First-principles data

## Nb2TiMo (F-43m), on the lattice of Nb2WMo
LDA results
mean density of states in a window of roughly ±0.2 eV centred on E_F: 1.414 states/eV per atom
mean Fermi speed: 4.644 10⁵ m/s

## Ag4In3GaO8 (P-3m1)
PBEsol results
formation enthalpy: -1.1 eV atom⁻¹

## Ge3SiO8 (Immm)
HSE06 results
theoretical band-gap energy: 4.5 eV

## 9R-barium ruthenate (R-3m), +0.8% uniaxial deformation along [0001]
PET-MAD-S 1.6 (machine-learned potential) results
remark: without LO-TO splitting
highest phonon wavenumber at q = 0 (without LO–TO splitting): 612 cm⁻¹
expt.: unstrained BaRuO3 (9-layer polytype, R-3m): highest zone-centre phonon = 625 cm⁻¹ (single crystal, 300 K, Raman scattering)

## TiSi2C3 (P3m1)
PBEsol results
remark: doubtful
electron band mass: 0.83 mₑ

## VNiPt2 (P4/mmm)
r2SCAN results
formation enthalpy: -0.5 eV atom⁻¹

## AlB2-type MgB2 (P6/mmm)
PBEsol results
atomic volume: 9 A^3/atom
expt.: volume = 9.68 Å³/atom (diffraction)

## A15 V3Ir, +2.4% equibiaxial strain in (111)
PBEsol results
atomic volume: 14 A^3/atom
expt.: unstrained V3Ir (Pm-3n): volume = 13.70 Å³/atom (diffraction)

## Ge4Sn2S4TeSe (Cm), -1% equibiaxial strain in (001)
r2SCAN results
remark: doubtful: it relaxed to a cell whose proportions differ from the given one's by over 8%
lowest zone-center optical phonon frequency (negative if imaginary): 20.04 cm⁻¹

## CrAu4 (C2/m), +4.5% biaxial strain in the (001) plane
HSE06 results
net magnetic moment μ: 0.0 Bohr magnetons per atom

## α-lithium boron nitride
PBEsol results
atomic volume: 9 A^3/atom
expt.: volume = 9.45 Å³/atom (diffraction)

## B2Al2P3As (P3m1)
PBEsol results
remark: doubtful
mean electronic dielectric constant ε_∞: 10.20
long-wavelength refractive index n_∞ averaged over polarisation directions: 3.194